{"compound": "Ti2CN", "space_group": "R-3m, No. 166", "system": "+1% equibiaxial strain in (0001)", "method": "PET-OMAD-S (machine-learned potential)", "volume [Å³/atom]": 9.7}
{"compound": "SnGe2Te3", "space_group": "P4/mmm, No. 123", "method": "MACE-MPA-0 (machine-learned potential)", "volume [Å³/atom]": 29.0}
{"compound": "SnGeCSe", "space_group": "R3m", "method": "PBEsol", "volume [Å³/atom]": 21.4}
{"compound": "AgTaO3 (silver tantalate)", "space_group": "R-3c, No. 167", "method": "PET-MAD-S 1.6 (machine-learned potential)", "volume [Å³/atom]": 12.0, "experimental value": "AgTaO3 (R3c): volume 12.10 Å³/atom (diffraction)"}
{"compound": "α-trisilicon tetranitride", "method": "SevenNet-0 (machine-learned potential)", "volume [Å³/atom]": 10.7, "experimental value": "volume 10.49 Å³/atom (diffraction)"}
{"compound": "Sc2InB2N5", "space_group": "R-3m", "method": "LAK", "volume [Å³/atom]": 9.6}
{"compound": "ordered Mg0.375Zn0.625O", "space_group": "P3m1, No. 156", "system": "P3m1 atomic arrangement with 38% mixed pairs", "method": "SevenNet-l3i5 (machine-learned potential)", "volume [Å³/atom]": 12.3}
{"compound": "SnO2", "space_group": "Fddd", "method": "rigid-ion Morse (force field)", "volume [Å³/atom]": 24.1, "experimental value": "SnO2 (P42/mnm): volume 11.92 Å³/atom (diffraction)"}
{"compound": "WMoO6", "space_group": "P21/m", "method": "PBE", "volume [Å³/atom]": 14.5}
{"compound": "K2TlBiCl6", "space_group": "Fm-3m, No. 225", "method": "PBEsol", "volume [Å³/atom]": 35.6}
{"compound": "LuBa2Cu3O6", "space_group": "P4/mmm, No. 123", "system": "[001] axis strained uniaxially by +2.4%", "method": "PET-OMat-S (machine-learned potential)", "volume [Å³/atom]": 15.3, "experimental value": "unstrained LuBa2Cu3O6 (P4/mmm): volume 14.55 Å³/atom (diffraction)"}
{"compound": "ScTi3C4", "space_group": "Cmmm", "system": "+1.5% biaxial strain in the (010) plane", "method": "PBE", "volume [Å³/atom]": 11.0}
{"compound": "ordered Ta0.5Nb0.5Bi", "space_group": "Imm2, No. 44", "method": "LDA", "volume [Å³/atom]": 22.2}
{"compound": "ordered Mg0.5Zn0.5O", "space_group": "R-3m, No. 166", "system": "[11-20] axis strained uniaxially by -1.5%", "method": "PBEsol", "volume [Å³/atom]": 9.5}
{"compound": "Hf2CoPt3Si4", "space_group": "P-4m2, No. 115", "system": "+3% equibiaxial strain in (001)", "method": "MACE-MPA-0 (machine-learned potential)", "volume [Å³/atom]": 15.6}
{"compound": "GeSiO4", "space_group": "P-3m1", "system": "at 4 GPa", "method": "PBE", "volume [Å³/atom]": 18.6}
{"compound": "Ba2ScRuO6", "space_group": "Fm-3m, No. 225", "method": "PBEsol", "volume [Å³/atom]": 13.3}
{"compound": "matlockite-type BaFI", "space_group": "P4/nmm, No. 129", "method": "PBEsol", "volume [Å³/atom]": 27.7, "experimental value": "volume 28.74 Å³/atom (diffraction)"}
{"compound": "WFePtNi", "space_group": "P4mm, No. 99", "method": "PET-OMat-S (machine-learned potential)", "volume [Å³/atom]": 13.7}
{"compound": "BaSrTi2O6 (BST 50/50)", "space_group": "Imm2, No. 44", "system": "[100] axis strained uniaxially by +2.4%", "method": "rigid-ion Morse (force field)", "remark": "doubtful", "volume [Å³/atom]": 12.6}
{"compound": "AlB5N6", "space_group": "R32", "system": "+1.6% uniaxial strain along [11-20]", "method": "GFN1-xTB (tight binding)", "remark": "doubtful: it relaxed to a cell whose proportions differ from the given one's by over 8%", "volume [Å³/atom]": 10.4}
{"compound": "SnMgO2", "space_group": "P4mm, No. 99", "method": "rev-vdW-DF2", "volume [Å³/atom]": 18.0}
{"compound": "KMnB3O6", "space_group": "P-1, No. 2", "method": "PBE+U", "volume [Å³/atom]": 13.7}
{"compound": "anatase hafnium(IV) oxide", "space_group": "I4_1/amd, No. 141", "method": "revTPSS", "volume [Å³/atom]": 14.0, "experimental value": "HfO2 (P21/c): volume 11.53 Å³/atom (diffraction)"}